{"compound": "Li2PuO3", "space_group": "No. 65", "method": "DFT-r2SCAN", "formation energy from the elements [eV per atom]": -2.75}
{"compound": "Be2NiN2", "space_group": "No. 164", "method": "DFT-PBE", "V/N [Å3/atom]": 7.9}
{"compound": "Na3BSe3", "space_group": "No. 176", "method": "DFT-r2SCAN", "formation energy from the elements [eV per atom]": -0.93}
{"compound": "ScCr4Fe8", "space_group": "I4/mmm", "method": "DFT-PBEsol", "mass density [g/cm^3]": 7.85, "DOS at the Fermi level [per eV per atom]": 1.25}
{"compound": "ThRu2Ge2", "space_group": "No. 139", "method": "DFT-r2SCAN", "G-modulus [GPa]": 78, "modulus of elasticity in tension [GPa]": 203}
{"compound": "KBiTi2O6", "space_group": "No. 38", "system": "no spin", "method": "DFT-r2SCAN", "mass density [g/cm^3]": 5.92, "cohesion energy [eV per atom]": 5.62, "lab value": "K0.5Bi0.5TiO3 (alloy, tetragonal, P4mm): density = 5.77 g/cm³ (ceramic, 298 K, X-ray density, powder XRD Rietveld)"}
{"compound": "Ba2YBiO6", "space_group": "No. 87", "method": "DFT-r2SCAN", "V/N [Å3/atom]": 15.9, "lab value": "Ba2YBiO6 (Fm-3m): volume = 15.73 Å³/atom (diffraction)"}
{"compound": "Li2VO3", "space_group": "C2/m", "method": "r2SCAN+U", "V/N [Å3/atom]": 8.5}
{"compound": "K2TiTeO6", "space_group": "No. 99", "method": "DFT-HSE06", "calculated E_g^dir [eV]": 3.29, "mass density [g/cm^3]": 4.79, "E_compound − E_competing phases [meV atom⁻¹]": 72}
{"compound": "Cs2Ag3ZrF12", "space_group": "No. 166", "method": "DFT-r2SCAN", "V/N [Å3/atom]": 19.3}
{"compound": "RbI", "space_group": "P63/mmc", "method": "r2SCAN+rVV10", "V/N [Å3/atom]": 48.7, "lab value": "RbI (Fm-3m): volume = 49.21 Å³/atom (diffraction)"}
{"compound": "K5InSn3", "space_group": "No. 11", "method": "DFT-HSE06", "calculated band-gap energy [eV]": 0.72}
{"compound": "NbPtAl", "space_group": "No. 62", "method": "DFT-r2SCAN", "V/N [Å3/atom]": 15.9}
{"compound": "ScHS2", "space_group": "No. 36", "method": "DFT-HSE06", "calculated E_g^dir [eV]": 2.84}
{"compound": "Sr4Fe3CrO8", "space_group": "P4/mmm", "system": "transition: Curie", "method": "r2SCAN linear response", "paramagnetic Curie temperature θ_p from linear-response theory [K]": -263}
{"compound": "LaTiO2N (lanthanum titanium oxynitride)", "space_group": "No. 140", "method": "r2SCAN+rVV10", "mass density [g/cm^3]": 6.39, "E_compound − E_competing phases [meV atom⁻¹]": 23, "cohesion energy [eV per atom]": 6.97}
{"compound": "Sr4PbO5", "space_group": "No. 12", "method": "r2SCAN+rVV10", "mass density [g/cm^3]": 6.21, "E_compound − E_competing phases [meV atom⁻¹]": 23, "cohesion energy [eV per atom]": 5.18}
{"compound": "Pb2AuI7", "space_group": "No. 24", "method": "DFT-PBE", "net magnetic moment μ [μ_B/atom]": 0.00}
{"compound": "CrThTe3", "space_group": "No. 62", "method": "DFT-r2SCAN", "maximum local magnetic moment [μ_B]": 3.65, "volume magnetization μ_0M [T]": 0.32, "energy of the lowest non-ferromagnetic order relative to the ferromagnetic state [meV per magnetic atom]": 14}
{"compound": "Cu(OH)F", "space_group": "P21/c", "method": "PBE0", "calculated band-gap energy [eV]": 4.87}
{"compound": "CaYScO4", "space_group": "No. 91", "method": "r2SCAN+U", "net magnetic moment μ [μ_B/atom]": 0.00}
{"compound": "Be2GaAsTe2", "space_group": "No. 156", "method": "r2SCAN+rVV10", "mass density [g/cm^3]": 5.15, "E_compound − E_competing phases [meV atom⁻¹]": 12, "cohesion energy [eV per atom]": 3.59}
{"compound": "ZnMoCl4", "space_group": "No. 15", "method": "r2SCAN+U+rVV10", "calculated E_g^dir [eV]": 3.04}
{"compound": "K2Cd3PbSb4", "space_group": "Cm", "method": "DFT-r2SCAN", "formation energy from the elements [eV per atom]": -0.32}